Computed values

When Cr1 Ga2 O4 in P-3m1 is calculated with r2SCAN+rVV10, the net moment is 0.50 μB per atom. When C1 Ge2 Si7 in R3m is calculated with DFT-PBEsol, the energy of formation is 0.21 eV per atom. When Be1 C1 N2 in I-4m2 (+3% equibiaxial strain in (001)) is calculated with DFT-PBEsol, the energy relative to the unstrained cell is 8.394 meV/atom and the mean in-plane stress, positive in tension is 4.966 GPa. When In1 Ir1 Mg1 Zr1 in F-43m is calculated with DFT-r2SCAN, the energy of formation is -0.58 eV per atom. When Al2 Pt1 Rh1 in Fm-3m is calculated with SevenNet-0 (machine-learned potential) (remark: without LO-TO splitting), the top optical phonon is 247 cm⁻¹. When Al1 B2 N3 in Cm (+1% equibiaxial strain in (001)) is calculated with rev-vdW-DF2, the volume is 8.9 Å³ per atom. We ran DFT-PBEsol on CoNi2Cu in R-3m and found that its density of states within about 0.2 eV of the Fermi level is 1.062 states/eV per atom, its mean Fermi velocity is 3.140 10⁵ m/s, its spin polarisation near the Fermi level is -67.00 %, its shear modulus (Hill average) is 97.89 GPa, its Young's modulus (Hill average) is 255.2 GPa and its elastic constant C11 is 386.1 GPa. When Al3 Ir2 La1 in P6/mmm is calculated with DFT-r2SCAN, the energy of formation is -0.83 eV per atom. When Ba1 Ge1 In4 Si2 in P4/mmm is calculated with DFT-r2SCAN, the density of states within about 0.2 eV of the Fermi level is 0.386 states/eV per atom. When YNbO4 in I41/amd (+3% shear strain between [100] and [001]) is calculated with B1WC, the calculated band gap is 5.54 eV. When unstrained YNbO4 (monoclinic fergusonite, C2/c) is measured, the band gap is 4.55 eV (powder, UV-vis diffuse reflectance). When Cu1 Ni4 Sc1 in F-43m (at 4 GPa) is calculated with DFT-HSE06, the density of states within about 0.2 eV of the Fermi level is 0.433 states/eV per atom. When Br2 Cl2 Cs2 Pt1 in Pmm2 ((001) in-plane biaxial strain of -3%, no out-of-plane cell relaxation) is calculated with DFT-r2SCAN, the lowest optical phonon at the zone centre (negative if imaginary) is 53.94 cm⁻¹, the mean electronic relative permittivity is 2.774 and the long-wavelength refractive index (mean over directions) is 1.666.